Simulation summary

Formula; Symmetry; System; Method; Remark; Result; observed
alpha-quartz silicon(IV) oxide; No. 154; -; vdW-DF-C09; -; calculated min. direct gap 5.895 eV; SiO2 (P42/mnm): optical gap 8.75 eV (single crystal, 290 K, optical absorption threshold)
ordered InP0.875As0.125; No. 146; -1.2% uniaxial strain along [0001]; PBE0@PBE; doubtful: the step to a band edge, which was taken from another method's bands, may not hold here; calculated band gap E_g 0.39 eV; -
Sn3MgO4; No. 99; -; r2SCAN+rVV10; -; volume 17.4 Å^3/atom; -
WTaS3Se; P3m1; -; WC; -; density of states within about 0.2 eV of the Fermi energy 0.433 states/eV per atom; -
ZnMgSn6O8; -; two-dimensional (2D) nanosheet; HSE06; -; calculated band gap E_g 3.57 eV; -
NbTi4Zr2N7; No. 166; -; WC; -; density of states within about 0.4 eV of the Fermi energy 0.408 states/eV per atom; -
NbReTe4; No. 156; -; rev-vdW-DF2; -; "a 3.655 Å; unit-cell parameter c 13.46 Å; mass density 8.420 g/cm³; ⟨d_NN⟩ 2.759 Å; shortest Nb–neighbor distance in the first coordination shell 2.804 Å; d_max from Nb to its first coordination shell 2.804 Å"; -
YTe; P63/mmc; -; revPBE; -; volume 30.1 Å^3/atom; YTe (Fm-3m): volume 28.30 Å³/atom (diffraction)